We ran rVV10 on CaMgTl2I6 (Pm) and found that its bulk modulus B is 18 GPa.
When LaCoPoO6 (P312, trigonal) (+4.5% biaxial strain in the (0001) plane, other dimensions held) is calculated with DFT-PBEsol (remark: without LO-TO splitting), the maximum zone-center phonon frequency (no LO-TO splitting) is 584 1/cm.
When Li2BrClF8 (P-4, tetragonal) is calculated with DFT-r2SCAN, the highest Gamma-point phonon wavenumber of the calculated cell is 576.8 1/cm and the E_mix (ref. LiBrF4 and LiClF4, both I-4) is 1.476 meV/atom.
When SnSiGe2 (R3m) is calculated with SevenNet-l3i5 (machine-learned potential), the volume is 25.3 Å3/atom.
We ran DFT-HSE06 on tetragonal HfO2 (at 7.5 GPa) and found that its calculated direct band gap is 6.488 eV. In experiments on HfO2 (monoclinic, P21/c) at ambient pressure, the smallest direct gap is 5.61 eV (powder, 300 K, diffuse reflectance).
When SrZnO2 (R-3m) (+2.4% biaxial strain in the (0001) plane) is calculated with PBEsol+D3(BJ), the E_strain is 5.563 meV/atom and the mean biaxial stress (tension positive) is 2.128 GPa.
We ran optB86b-vdW+SOC on Fe3PdN (Pm-3m) and found that its N(E) within ~0.2 eV of E_F is 0.892 states/eV per atom, its max. atomic spin moment m_s is 2.550 μB and its largest orbital moment magnitude on any atom is 0.063 μB.
When AlGaPBi (Cc) is calculated with LC-ωPBE, the calculated VBM–CBM gap is 5.42 eV.